Computed values

* CTe2 [Pa-3], at 1.5 GPa: rev-vdW-DF2 (remark: doubtful: the differences between the cells may be largely numerical noise or rounding) lowest optical phonon at the zone centre (negative if imaginary) -46.12 cm⁻¹
* Hf1 Ni6 Sc3 Zr2 [C2/m]: HSE (remark: doubtful: the cells may differ in a second way, such as a distortion that only some of them made, so their differences needn't come from the stated change) density of states within about 0.4 eV of the Fermi level 0.536 states/eV per atom, highest zone-centre vibration of the computed cell 244.0 cm⁻¹
* Rh1 Ta1 [P4/mmm], with the lattice vectors of TaPt: PET-OMAD-S (machine-learned potential) (remark: without LO-TO splitting) highest zone-center phonon 184 cm⁻¹
* Cd2 Hg4 S1 Te5 [P3m1], uniaxial strain ε = +1% along [1-100]: GGA-PBEsol (remark: without LO-TO splitting) highest zone-center phonon 260 cm⁻¹
* gamma-TiAl [P4/mmm]: LDA volume 15.3 Å³ per atom
* Sc2Al3AgSe8 [Imm2]: GGA-PBEsol shear modulus (Hill average) 21.42 GPa, Young's modulus (Hill average) 58.20 GPa, highest zone-centre vibration of the computed cell 349.6 cm⁻¹, energy of mixing from Sc5AgSe8 and Al5AgSe8 in the F-43m structure 14.34 meV/atom, Poisson's ratio (Hill average) 0.358, longitudinal speed of sound in a polycrystal 4.522 km/s
* Al2 Ir1 Pt1 [Fm-3m]: GGA-PBEsol density of states within about 0.2 eV of the Fermi level 0.606 states/eV per atom, mean Fermi velocity 5.081 10⁵ m/s
* Al2 O5 Sr1 Zn1 [C2]: SevenNet-0+D3(BJ) (machine-learned potential) formation energy -2.59 eV per atom
* MgZn2Se3 [I-4m2], -3% biaxial strain in the (001) plane: r²SCAN mean lattice thermal conductivity at 300 K 13.36 W/(m K), lattice thermal conductivity across the c axis at 300 K 14.91 W/(m K), mean lattice thermal conductivity at 300 K with a single isotope of each element 14.01 W/(m K); vs observed: unstrained MgZn2Se3 (alloy, P63mc): thermal conductivity 2.287 W/(m K) (295 K, photopyroelectric calorimetry)
* Ba4 Ge1 P1 [P4/mmm]: PET-MAD-S 1.6 (machine-learned potential) shear modulus (Hill average) 12.44 GPa, Young's modulus (Hill average) 32.63 GPa, elastic constant C11 44.45 GPa, elastic constant C12 27.41 GPa, elastic constant C13 14.69 GPa, elastic constant C33 57.05 GPa
* GaAlB2N4 [Amm2], -0.8% biaxial strain in the (001) plane: GGA-PBEsol energy relative to the unstrained cell 1.690 meV/atom, mean in-plane stress, positive in tension -3.950 GPa
* SrZnCu2As2 [P-3m1]: r2SCAN+SOC formation energy -0.49 eV per atom
* Pt1 S1 Si1 [Pca21]: PET-MAD-S 1.6 (machine-learned potential) formation energy -0.84 eV per atom
* KNaSr2Br6 [R3]: r²SCAN electron effective mass 0.37 electron masses
* Au1 In2 Pt1 Ti2 [P-6m2]: rSCAN formation energy -0.47 eV per atom
* Al2 Ga1 N3 [I4/mmm], (001) in-plane biaxial strain of -1.6%: PET-OMat-S (machine-learned potential) energy relative to the unstrained cell 6.083 meV/atom, mean in-plane stress, positive in tension -7.183 GPa